compound	symmetry	system	method	result	observed
TiSiN2O	Cc	-	PBE0	calculated widest gap in the density of states around E_F 4.565 eV; calculated E_gap (HOMO-LUMO) 4.565 eV	-
CaZrO3	P3m1	neutral Zr vacancy, under +2% of biaxial strain in the (0001) plane (on the ordered crystal's own axes), 30-atom cell	HSE06@PBE	calculated widest gap in the density of states around E_F 2.724 eV; calculated E_gap (HOMO-LUMO) 1.953 eV; total spin magnetic moment of the cell 2 Bohr magnetons; highest spin magnetic moment among all atomic sites 0.492 Bohr magnetons	-
2H-PbI2	-	Bi_Pb, -0.75% biaxial strain in the (0001) plane, 1/9 doping	PBEsol+D3(BJ)	calculated widest gap in the density of states around E_F 2.010 eV; calculated E_gap (HOMO-LUMO) 0.000 eV	undoped PbI2 (hexagonal, P-3m1): band gap 2.3 eV (300 K, direct)
AlCl3	-	2D form	HSE03	calculated widest gap in the density of states around E_F 6.693 eV; calculated E_gap (HOMO-LUMO) 6.693 eV	-
MgZnO2	Pmmm	Au_Mg (site 1 of 2), 1 out of 12	revPBE	calculated widest gap in the density of states around E_F 0.616 eV; calculated E_gap (HOMO-LUMO) 0.451 eV	Mg0.5Zn0.5O (alloy): band gap 4.5 eV (film)
Zn2SeTe	P-4m2	V_Te×, periodic cell with 32 atoms	HSE06@PBE	calculated widest gap in the density of states around E_F 2.130 eV; calculated E_gap (HOMO-LUMO) 2.130 eV	undoped ZnSe0.5Te0.5 (alloy, F-43m): band gap 2.12 eV
CaMgH4	P21/m	V_Ca×, periodic cell with 24 atoms	WC	calculated widest gap in the density of states around E_F 2.230 eV; calculated E_gap (HOMO-LUMO) 2.230 eV	-
WSSe	P-6m2	-	PBE0	calculated widest gap in the density of states around E_F 2.129 eV; calculated E_gap (HOMO-LUMO) 2.129 eV	WSSe (P3m1): optical gap 1.89 eV (film, 1 layer, 4 K, reflectance contrast and photoluminescence)